PdNiCs₂F₆ in P4/mmm | r2SCAN+U fit to orders, Monte Carlo | T_N (fit to magnetic configurations): 482 K
AsSCl in Pnma | r2SCAN+rVV10 | ΔE_f: -0.46 eV/atom
Fe₇O₁₀ in C2/m | r2SCAN | volume: 10.9 A^3/atom
BaTe₂O₇ in Imma | r2SCAN | theoretical minimum direct band gap: 1.71 eV
Mo₂LiBO₈ in Pc | r2SCAN | magnetic moment: 0.00 Bohr magnetons per atom
HgSrO₂ in P6₃/mcm | r2SCAN | ΔE_f: -1.72 eV/atom
VCuCs₂S₄ in Imm2 | r2SCAN+rVV10 | magnetic moment: 0.00 Bohr magnetons per atom
KCrSnO4 in Pm | r2SCAN | highest magnetic moment on any atom: 2.46 μ_B | magnetisation μ_0M: 0.00 T | energy change from FM to the most stable non-FM ordering: -7 meV per magnetic atom
YOCl in R-3m | r2SCAN+rVV10 | volume: 19.2 A^3/atom; vs observed: YOCl (P4/nmm): volume 16.75 Å³/atom (diffraction)
Li7PaO6 in R3, no spin | r2SCAN | crystallographic density D_x: 4.31 g/cm3 | cohesive energy (E_coh): 4.95 eV/atom
PdNi₂Br₆ in C2/m | r2SCAN+rVV10 | magnetic moment: 0.00 Bohr magnetons per atom
ZnMg₂P₂ in P2₁/c | HSEsol | ΔE_f: -0.61 eV/atom
Sn₂Cs₇I₈Br₃ in P4/mmm | r2SCAN+rVV10 | crystallographic density D_x: 4.65 g/cm3 | energy above the lowest-energy combination of other phases: 70 meV atom⁻¹ | cohesive energy (E_coh): 2.87 eV/atom
LiNH₃Br in P2₁ | HSE06 | theoretical band-gap energy: 5.77 eV
Rb2Fe4O7 in C2/m | r2SCAN+U | magnetic moment: 0.00 Bohr magnetons per atom
CaCO₃ (calcium carbonate) in P3₂21 | HSE06 | theoretical band-gap energy: 7.28 eV
Ga₅Rh₄Ru in R3̄m | r2SCAN | ΔE_f: -0.68 eV/atom
ThZrN2 in R-3m | r2SCAN | ΔE_f: -1.79 eV/atom
KIF₆ (potassium hexafluoroiodate) in Fm3̄m | PBE | ΔE_f: -1.95 eV/atom
Ga₂CuLiSe₄ in I4̄ | r2SCANh | volume: 22.3 A^3/atom
GeAsTe in R3̄m | r2SCAN+rVV10 | magnetic moment: 0.00 Bohr magnetons per atom
cubic dicalcium silicide | evGW0 from r2SCAN | lowest direct quasiparticle bandgap at the evGW₀ level: 1.46 eV; vs observed: Ca2Si (Pnma): band gap 0.9 eV (298 K, from conductivity slope or optical absorption edge, not stated which)
VFeSbO₆ in P4₂nm | r2SCAN+U | crystallographic density D_x: 5.63 g/cm3 | energy above the lowest-energy combination of other phases: -3 meV atom⁻¹
SbN in Pnma | r2SCAN+rVV10 | magnetic moment: 0.00 Bohr magnetons per atom
Hf₃N₄ (hafnium(IV) nitride) in Pnma | r2SCAN | crystallographic density D_x: 11.60 g/cm3 | energy above the lowest-energy combination of other phases: -84 meV atom⁻¹ | cohesive energy (E_coh): 7.34 eV/atom; vs observed: Hf3N4 (cubic (c-Hf3N4), I-43d): density 13.06 g/cm³
Ba₅GeO₃ in Cmcm | r2SCAN | magnetic moment: 0.00 Bohr magnetons per atom
Gd2SiO4Te in Pbcm | r2SCAN | ΔE_f: -3.13 eV/atom
CrBa₃K₃As₄ in P6₃mc | r2SCAN | crystallographic density D_x: 3.91 g/cm3 | energy above the lowest-energy combination of other phases: 1 meV atom⁻¹ | cohesive energy (E_coh): 3.05 eV/atom | N(E_F): 0.26 per eV per atom
Au2ICl in Amm2 | r2SCAN+rVV10 | crystallographic density D_x: 7.89 g/cm3 | cohesive energy (E_coh): 2.70 eV/atom
WCuBa₂O₆ in C2/c | r2SCAN | crystallographic density D_x: 7.66 g/cm3 | energy above the lowest-energy combination of other phases: 19 meV atom⁻¹ | cohesive energy (E_coh): 5.79 eV/atom
V₃CAs in Pnma | r2SCAN | ΔE_f: -0.52 eV/atom
Au₂KRbTe₂ in Pmma | r2SCAN | ΔE_f: -0.78 eV/atom